First-principles data

[hybrid DFT (HSE06)] Ni5 Pt1 in Cmmm: net magnetic moment = 0.78 μB per atom
[hybrid DFT (HSE06)] Ag1 Hf3 in P4/mmm: computed band gap = 0.00 eV
[r2SCAN+rVV10] Mn2 Ni9 Pt1 in P-3m1 (remark: doubtful: it includes the strain energy of another functional's geometry): energy of mixing from MnNi3 and PtNi3 in the Pm-3m structure = 16.21 meV/atom
[M06-SX] monoclinic Ba2BiSbO6: computed band gap = 3.24 eV
[DFT (PBEsol)] FeIr2Rh in I-4m2, at 4 GPa: net magnetic moment = 0.65 μB per atom
[DFT (r2SCAN)] Bi2 Ca2 S1 Sr2 in I4/mmm: volume = 34.0 Å³ per atom
[r2SCAN+rVV10] S2 Se1 Sn2 Te1 in P3m1, under uniaxial strain of +1% in the [1-100] direction, other dimensions fixed: density of states within about 0.2 eV of the Fermi level = 0.182 states/eV per atom
[vdW-DF] Al1 In2 N5 Sc2 in R3m, at 4 GPa: computed smallest direct gap = 1.986 eV
[DFT (PBEsol)] Au1 Cu1 Pt4 in P4/mmm: resistivity times mean free path, ρλ (in the basal plane) = 5.406 10⁻¹⁶ Ω m², resistivity times mean free path, ρλ (along c) = 7.915 10⁻¹⁶ Ω m², Poisson's ratio (Hill average) = 0.386, longitudinal speed of sound in a polycrystal = 4.081 km/s, transverse speed of sound in a polycrystal = 1.757 km/s, elastic Debye temperature = 241.1 K
[DFT (PBEsol)] Mo3 Si4 V1 in Pmmm: formation energy = -0.19 eV per atom
[DFT (PBEsol)] Ag1 Al1 Ca1 La1 in P4mm (remark: without LO-TO splitting): highest zone-center phonon frequency = 215 cm⁻¹
[DSH] Al3 As2 P1 in P3m1, uniaxial strain ε = +1% along [1-100]: computed band gap = 2.17 eV
[DFT (PBEsol)] Be1 Cd1 S1 Se1 in P3m1: lowest optical phonon at the zone centre (negative if imaginary) = 21.54 cm⁻¹
[PET-OMAD-S (machine-learned potential)] Bi4 Mg3 Zn1 Zr4 in I4mm: volume = 23.8 Å³ per atom
[hybrid DFT (HSE06)] As1 B5 N3 P1 in Imm2, ε_biax = +3% in the (100) plane: computed band gap = 1.07 eV
[DFT (r2SCAN)] NaLi3H4Se4 in C2: hole mass (harmonic mean over directions) = 0.984 m_e, highest zone-centre vibration of the computed cell = 2379 cm⁻¹, energy of mixing from LiHSe and NaHSe in the Cc structure = 6.452 meV/atom
[DFT (PBEsol)] AcCuOTe in P4/nmm, +1% biaxial strain in the (001) plane (remark: doubtful): mean electronic relative permittivity = 8.706, long-wavelength refractive index (mean over directions) = 2.950
[DFT (LDA)] barium silicide in P6/mmm, uniaxial strain ε = -0.5% along [11-20]: density of states within about 0.2 eV of the Fermi level = 0.561 states/eV per atom, mean Fermi velocity = 5.484 10⁵ m/s, energy relative to the unstrained cell = 0.016 meV/atom, uniaxial stress, positive in tension = -0.107 GPa
[DFT (PBEsol)] Ag1 Ge1 Zn1 in F-43m (remark: without LO-TO splitting): highest zone-center phonon frequency = 172 cm⁻¹
[DFT (PBEsol)] Ba1 Cd1 Sn1 in P6_3mc (remark: without LO-TO splitting): highest zone-center phonon frequency = 137 cm⁻¹
[DD-PBE0] Cu2ZnI4 in I-42m: computed smallest direct gap = 3.347 eV [experiment: Cu2ZnI4 (I-42m): band gap 3.1 eV (film, optical absorption)]
[hybrid DFT (HSE06)] Mn1 Te4 Zn3 in P-42m, ε_biax = +0.8% in the (110) plane: computed band gap = 2.16 eV
[DFT (PBEsol)] Hf1 In1 Mg1 Pd1 in F-43m: lowest optical phonon at the zone centre (negative if imaginary) = 72.82 cm⁻¹
[PET-OMat-S (machine-learned potential)] ordered Sr0.8Ca0.2Te in I4/mmm (remark: without LO-TO splitting): highest zone-center phonon frequency = 166 cm⁻¹
[hybrid DFT (HSE06)] gallium mononitride in R3m: volume = 11.4 Å³ per atom [experiment: GaN (P63mc): volume 11.52 Å³/atom (diffraction)]
[r2SCAN+rVV10] CaSc2Au3 in P4/mmm: computed band gap = 0.00 eV
[DFT (r2SCAN)] Ag1 Co2 Si2 in P4/mbm: resistivity at 300 K = 13.1 μΩ cm
[AM05] Ba1 Cu1 La1 O4 in I4mm, ε_biax = +3% in the (001) plane: density of states within about 0.2 eV of the Fermi level = 0.236 states/eV per atom
[DFT (r2SCAN)] Mo1 Ni1 Ti2 in Fm-3m: density of states within about 0.2 eV of the Fermi level = 0.484 states/eV per atom, mean Fermi velocity = 3.518 10⁵ m/s, Drude plasma energy (mean over directions) = 3.543 eV, resistivity times mean free path, ρλ (mean over directions) = 15.45 10⁻¹⁶ Ω m²
[r2SCAN+D3(BJ)-ATM] Zn3MoO6 in R3, +2% biaxial strain in the (0001) plane: computed band gap = 2.15 eV
[hybrid DFT (HSE06)] C2 N2 Nb1 Zr3 in Cmmm: density of states within about 0.2 eV of the Fermi level = 0.275 states/eV per atom
[DFT (r2SCAN)] O8 Se1 Te3 in C2: volume = 14.8 Å³ per atom [experiment: O8 Se1 Te3 (P-1): volume 14.64 Å³/atom (diffraction)]